Calculated properties

Calculations on Na2FeGe2O6 (Fdd2) with PBE+U yield an a of 7.587 Å, a cell length b of 22.02 Å and a c-axis length of 7.750 Å. Calculations on MgS (P6<sub>3</sub>mc) with DFT (LDA) yield an a of 3.973 Å, a c-axis length of 12.85 Å, a mass per unit volume of 2.132 g cm⁻³, a mean nearest-neighbour distance of 2.423 Å, a shortest center-to-vertex distance in the Mg coordination polyhedron of 2.421 Å and a longest center-to-vertex distance in the Mg coordination polyhedron of 2.431 Å. Experimentally, MgS (Fm-3m) has a density of 2.68 g/cm³ (pycnometry). Calculations on ordered W<sub>0.75</sub>Mo<sub>0.25</sub>S<sub>0.5</sub>Te<sub>1.5</sub> (Pm) (at 4 GPa) with PBE+D3(BJ) yield an a of 6.194 Å, a cell length b of 3.337 Å, a c-axis length of 12.50 Å, a mass per unit volume of 9.498 g cm⁻³, a mean nearest-neighbour distance of 2.568 Å and a shortest center-to-vertex distance in the S coordination polyhedron of 2.379 Å. Calculations on litharge-type SnO (+1% biaxial strain in the (001) plane) with rVV10 yield an a of 3.929 Å, a c-axis length of 4.898 Å, a mass per unit volume of 5.916 g cm⁻³, a mean nearest-neighbour distance of 2.277 Å, a shortest center-to-vertex distance in the O coordination polyhedron of 2.277 Å and a longest center-to-vertex distance in the O coordination polyhedron of 2.277 Å. Experiment gives unstrained SnO (P4/nmm) a density of 6.5 g/cm³. Experiment gives unstrained SnO (litharge type (B10), P4/nmm) a = 3.796 Å. Calculations on La2Pd7Ni2Sb3 (Cmcm) with DFT-PBE yield an a of 13.72 Å, a cell length b of 7.956 Å and a c-axis length of 9.658 Å. Calculations on ordered GaSe<sub>0.5</sub>S<sub>0.5</sub> (P3m1) (+1% uniaxial strain along [1-100]) with PBE+D3(BJ) yield an a of 3.720 Å, a c-axis length of 15.58 Å, a mass per unit volume of 4.482 g cm⁻³, a mean nearest-neighbour distance of 2.420 Å, a shortest center-to-vertex distance in the S coordination polyhedron of 2.384 Å and a longest center-to-vertex distance in the S coordination polyhedron of 2.392 Å. With DFT-PBEsol, we obtain for Ag<sub>2</sub>Ni<sub>3</sub>Sn<sub>2</sub> (Cm) (-4.5% biaxial strain in the (010) plane) an a of 11.41 Å, a cell length b of 4.229 Å, a c-axis length of 4.920 Å, a mass per unit volume of 9.562 g cm⁻³, a mean nearest-neighbour distance of 2.443 Å and a shortest center-to-vertex distance in the Ag coordination polyhedron of 2.521 Å. Calculations on KBe<sub>2</sub>BO<sub>3</sub>F<sub>2</sub> (R-3c) (+1.2% uniaxial strain along [0001]) with DFT-PBEsol yield an a of 4.428 Å, a c-axis length of 38.11 Å, a mass per unit volume of 2.371 g cm⁻³, a mean nearest-neighbour distance of 1.600 Å, a shortest center-to-vertex distance in the F coordination polyhedron of 1.534 Å and a longest center-to-vertex distance in the F coordination polyhedron of 1.534 Å. Measurements on unstrained KBe2BO3F2 (R-3c layered structure) find a = 4.429, c = 37.11 Å (300 K, synchrotron powder XRD). Measurements on unstrained KBe2BO3F2 (R32) find a density of 2.41 g/cm³ (single crystal). Calculations on TiW<sub>3</sub> (P2/m) (+1.5% uniaxial strain along [001]) with DFT (LDA) yield an a of 2.713 Å, a cell length b of 4.375 Å, a c-axis length of 5.230 Å, a mass per unit volume of 16.30 g cm⁻³, a mean nearest-neighbour distance of 2.695 Å and a shortest center-to-vertex distance in the Ti coordination polyhedron of 2.699 Å. Calculations on ordered In<sub>0.5</sub>Ga<sub>0.5</sub>Se<sub>0.25</sub>Te<sub>0.75</sub> (Fmm2) with DFT-PBE yield an a of 6.713 Å, a cell length b of 11.96 Å, a c-axis length of 12.08 Å, a mass per unit volume of 5.689 g cm⁻³, a mean nearest-neighbour distance of 2.770 Å and a shortest center-to-vertex distance in the Te coordination polyhedron of 2.681 Å. With DFT-PBE, we obtain for La<sub>5</sub>YO<sub>9</sub> (P3m1) (-1.5% biaxial strain in the (11-20) plane) an a of 3.875 Å, a c-axis length of 18.14 Å, a mass per unit volume of 6.428 g cm⁻³, a mean nearest-neighbour distance of 2.386 Å, a shortest center-to-vertex distance in the Y coordination polyhedron of 2.222 Å and a longest center-to-vertex distance in the Y coordination polyhedron of 2.309 Å. With DFT-PBE, we obtain for Ga<sub>2</sub>Ge<sub>2</sub>O<sub>7</sub> (C2/c) an a of 7.384 Å, a cell length b of 8.105 Å, a c-axis length of 9.966 Å, a mass per unit volume of 4.755 g cm⁻³, a mean nearest-neighbour distance of 1.779 Å and a cell angle beta (conventional cell) of 111.7 °. Calculations on ordered LaW<sub>0.5</sub>Mo<sub>0.5</sub>N<sub>3</sub> (Pmm2) (at 2.5 GPa) with DFT-PBE yield an a of 3.921 Å, a cell length b of 7.844 Å, a c-axis length of 4.326 Å, a mass per unit volume of 8.008 g cm⁻³, a mean nearest-neighbour distance of 2.026 Å and a shortest center-to-vertex distance in the Mo coordination polyhedron of 1.776 Å. With DFT-PBEsol, we obtain for NiCu3 (R-3m) (-2% biaxial strain in the (0001) plane) an a of 2.445 Å, a c-axis length of 24.92 Å, a mass per unit volume of 9.624 g cm⁻³, a mean nearest-neighbour distance of 2.445 Å, a shortest center-to-vertex distance in the Ni coordination polyhedron of 2.445 Å and a longest center-to-vertex distance in the Ni coordination polyhedron of 2.487 Å. Calculations on Li<sub>3</sub>SeS<sub>2</sub> (P4/mmm) (at 15 GPa) with DFT-PBE yield an a of 2.769 Å, a c-axis length of 10.13 Å, a mass per unit volume of 3.504 g cm⁻³, a mean nearest-neighbour distance of 2.535 Å, a shortest center-to-vertex distance in the Se coordination polyhedron of 2.730 Å and a longest center-to-vertex distance in the Se coordination polyhedron of 2.769 Å. With DFT-PBE, we obtain for ScHF<sub>2</sub> (P4/mmm) an a of 4.049 Å, a c-axis length of 3.919 Å, a mass per unit volume of 2.169 g cm⁻³ and a mean nearest-neighbour distance of 1.992 Å.